Calculated properties

compound  space group  case  method  remark  result  measured
Ag2S2SnTe2Zn  No. 39  -  DFT (LDA)  doubtful: it includes the strain energy of another functional's geometry  formation energy -0.15 eV per atom  -
HgMoO4  C2/c  -  PET-OMat-S (machine-learned potential)  -  volume 14.8 Å3/atom  volume = 13.58 Å³/atom (diffraction)
C4H10Se  No. 4  at 1 GPa  rVV10  -  average electron effective mass 0.94 m0  -
MgPb4S2Se3  No. 166  -  PET-OMat-S (machine-learned potential)  -  lowest zone-centre optic mode frequency (negative when imaginary) 30.20 1/cm  -
CoAl2  Fm-3m  -  HSEsol  -  theoretical band gap 0.00 eV  -
S7TeVW3  No. 156  -  rVV10  -  magnetic moment per atom 0.07 Bohr magnetons per atom  -
SiGe3N4O2  P1  +3% biaxial strain in the (001) plane  hybrid DFT (HSE06)  -  lattice parameter a 5.204 angstrom; length of lattice vector b 5.587 angstrom; lattice parameter c 5.368 angstrom; crystallographic density Dx 3.997 g cm⁻³; mean nearest-neighbor separation 1.736 angstrom; shortest bond length from N to its first coordination sphere 1.741 angstrom  -
Sc5SiS4  I4/m  -  hybrid DFT (HSE06)  -  formation energy -1.83 eV per atom  -
Hf2TaWS8  P3m1  -  DFT (LDA)  -  DOS within ~0.4 eV of EF 0.302 states/eV per atom  -
CoRhRu  No. 25  -  DFT (r2SCAN)  -  reflectivity at 589 nm 75.33 %; 589 nm refractive index 3.160; imaginary refractive index (589 nm) 5.825; 193 nm refractive index 0.835; imaginary refractive index (193 nm) 2.152  -
Cs2SiZn  No. 63  -1% biaxial strain in the (001) plane  HSEsol+SOC  -  theoretical min. direct gap 0.952 eV; mh* (harmonic average over directions) 0.618 m0  -
ζ-C3Ta4  -  -  SevenNet-l3i5 (machine-learned potential)  -  volume 12.4 Å3/atom  -
Mn2Mo3Ni3Pt2  No. 123  +1% biaxial strain in the (110) plane  DFT (r2SCAN)  doubtful: the cell isn't fully relaxed  magnetic moment per atom 0.86 Bohr magnetons per atom  -
AgHfPd6  No. 38  -  DFT-PBEsol  doubtful: it relaxed to a cell whose proportions differ from the given one's by over 8%  formation energy -0.47 eV per atom  -
As4Ga2Sr3  No. 12  -  AM05  -  theoretical band gap 0.00 eV  -
Au2CdZn  No. 123  started as Cmmm  LDA (VWN)  doubtful: it includes the strain energy of another functional's geometry  energy relative to the P4/mmm phase 53.72 meV per atom  -
KNi2Se2  No. 139  -  SevenNet-l3i5 (machine-learned potential)  -  volume 20.4 Å3/atom  volume = 20.49 Å³/atom (diffraction)
Ge2S3Te  -  isolated sheet, -1.6% biaxial strain in its plane  PET-OMAD-S (machine-learned potential)  -  ΔE vs. the undeformed cell 5.953 meV per atom; mean in-plane stress (σxx + σyy)/2 (negative in compression) -1.779 N/m  -
Cl6OSTi  No. 2  -3% biaxial strain in the (001) plane  rev-vdW-DF2  doubtful  mh* (harmonic average over directions) 2.379 m0  -
NiPd3Rh  No. 8  -  DFT-PBEsol  -  DOS within ~0.2 eV of EF 1.638 states/eV per atom; degree of spin polarisation around EF -12.86 %; maximum local spin moment 0.836 μ_B  -
O5Sn2Zn  No. 15  -  hybrid DFT (HSE06)  -  theoretical band gap 2.87 eV  -
LaB6  P4/mmm  on the lattice of PuB6  SevenNet-l3i5 (machine-learned potential)  -  polycrystalline longitudinal sound velocity 8.096 km s⁻¹; isotropic aggregate VS 4.302 km s⁻¹; elastic Debye temperature θD 666.2 K  unstrained LaB6 (Pm-3m): Debye temperature = 404 K (298 K, from elastic constants)
Pb4S3Sn2Te3  No. 156  -  PET-OMAD-S (machine-learned potential)  -  lowest zone-centre optic mode frequency (negative when imaginary) 27.34 1/cm  -
GeNb2Si2TaTi3  No. 46  -  DFT (r2SCAN)  -  crystallographic density Dx 7.375 g cm⁻³; mean nearest-neighbor separation 2.589 angstrom; lattice parameter a 7.106 angstrom; length of lattice vector b 11.86 angstrom; lattice parameter c 6.833 angstrom  -
InAl5As4P2  P3m1  at 6 GPa  DFT (r2SCAN)  -  volume 21.4 Å3/atom  -
AsLiO2  No. 129  -  DD-RSH-CAM  -  theoretical min. direct gap 1.863 eV; median photon energy of the optical transitions 4.681 eV  -
CrAl12  Im-3  on the lattice of CrPd12  DFT-PBEsol  -  DOS within ~0.4 eV of EF 0.382 states/eV per atom  -
AlPbRh4Sc2  No. 123  -  DFT (r2SCAN)  -  elastic tensor component C33 232.4 GPa; elastic tensor component C44 85.32 GPa; polycrystalline Poisson's ratio ν (Hill average) 0.296; polycrystalline longitudinal sound velocity 5.328 km s⁻¹; isotropic aggregate VS 2.869 km s⁻¹; elastic Debye temperature θD 378.7 K  -
Sn2H2Cl4  P21/c  at 0.5 GPa  hybrid DFT (HSE06)  -  theoretical band gap 4.34 eV  -
YScCO  P63mc  on the lattice of YAlCO  ωB97X  -  theoretical min. direct gap 7.217 eV; median photon energy of the optical transitions 11.51 eV  -
Al5NiRh4  No. 123  on the lattice of Co4NiAl5  optB88-vdW  -  DOS within ~0.2 eV of EF 0.323 states/eV per atom  -
BaSr3O8  Pmm2  -  evGW0@r2SCAN  -  strong-absorption edge at α = 10 × 10⁴ cm⁻¹ 7.221 eV; reflectivity at 589 nm 5.257 %; 589 nm refractive index 1.595; imaginary refractive index (589 nm) 0.000; 193 nm refractive index 1.792; imaginary refractive index (193 nm) 0.125  -